Computed values

NbV2Ga4 (space group I4/mmm) by DFT-r2SCAN => mean atomic volume 15.0 Å³/atom
Mn3IrTe8 (space group R-3m) by r²SCAN+rVV10 => mean atomic volume 26.7 Å³/atom
LiFeF3 (space group P21/m) by r²SCAN+U => mean atomic volume 11.2 Å³/atom
Sr2LaRh4Sn3 (space group P-4m2) by DFT-r2SCAN => mean atomic volume 23.6 Å³/atom
LaPuH2Cl4 (space group P-6m2) by r²SCAN+rVV10 => mean atomic volume 21.8 Å³/atom
Tl2HgUCl6 (space group P1) by r²SCAN+U => mean atomic volume 37.7 Å³/atom
MgAl2O4 (space group R3m) by DFT-r2SCAN => mean atomic volume 9.4 Å³/atom [experimental value: MgAl2O4 (Fd-3m): volume = 9.42 Å³/atom (diffraction)]
Cr2Rh3Ir3 (space group Pm) by DFT-r2SCAN => mean atomic volume 13.6 Å³/atom